Computed values

crystal & space group & system & measured & method & remark & result \\
\hline
S$_{2}$Se$_{4}$Sn$_{3}$ & Cm & - & - & PBE+D3(BJ) & - & lattice parameter a 13.55 angstrom; b lattice parameter 3.780 angstrom; c-axis lattice parameter 8.842 angstrom; volumetric mass density 5.551 g/cm^3; average distance from each atom to its closest neighbor 2.652 angstrom; β angle of the conventional unit cell 103.5 deg \\
Cs$_{2}$Pt$_{3}$S$_{2}$Se$_{2}$ & Fmm2 & - & - & DFT-PBEsol & - & lattice parameter a 6.506 angstrom; b lattice parameter 11.09 angstrom; c-axis lattice parameter 13.71 angstrom; volumetric mass density 7.206 g/cm^3; average distance from each atom to its closest neighbor 2.676 angstrom; minimum interatomic distance 2.341 angstrom \\
laitakarite (Bi$_{4}$Se$_{3}$) & R-3m & ε$_{biaxial}$ = +0.8%, strain plane (0001) & unstrained Bi4Se3 (laitakarite type, R-3m): a = 4.27, c = 39.97 Å & PBE+D3(BJ) & - & lattice parameter a 4.310 angstrom; c-axis lattice parameter 39.03 angstrom \\
beta-antimony tritelluride & C2/m & tin substituting for antimony (Sn$_{\mathrm{Sb}}$) (site 2 of 2), substitution level 1/12 & - & DFT-PBEsol & doubtful: the k-mesh, or the interpolation on it, may be too coarse & lattice parameter a 7.616 angstrom; b lattice parameter 21.98 angstrom; c-axis lattice parameter 4.443 angstrom \\
MoN$_{2}$Nb & Pmm2 & - & - & DFT (r2SCAN) & - & lattice parameter a 2.855 angstrom; b lattice parameter 2.908 angstrom; c-axis lattice parameter 5.036 angstrom \\
wilkmanite (Ni3Se4) & C2/m & - & a = 12.15 Å (powder, diffraction, on the paper's own axes), density 6.96 g/cm³ (wilkmanite, X-ray density) & DFT-PBE & - & lattice parameter a 11.98 angstrom; b lattice parameter 3.678 angstrom; c-axis lattice parameter 6.210 angstrom; volumetric mass density 6.923 g/cm^3; average distance from each atom to its closest neighbor 2.429 angstrom; β angle of the conventional unit cell 120.4 deg \\
Al$_{4}$CuRh & I422 & - & - & DFT-PBE & - & lattice parameter a 6.030 angstrom; c-axis lattice parameter 5.052 angstrom \\
In5Ga2AlSb8 & Amm2 & Mg substituting for Ga, 1 in 4 & - & DFT (r2SCAN) & - & lattice parameter a 4.519 angstrom; b lattice parameter 18.18 angstrom; c-axis lattice parameter 12.88 angstrom; ⟨d⟩ from the doped site to its 4 NNs 2.789 angstrom; relative change in volume per atom 0.814 % \\